{"compound": "h-boron nitride", "system": "-1% [112̄0] uniaxial strain", "experimental value": "unstrained BN (P63/mmc): volume 9.04 Å³/atom (diffraction)", "method": "LDA", "average volume per atom [Å^3/atom]": 8.6}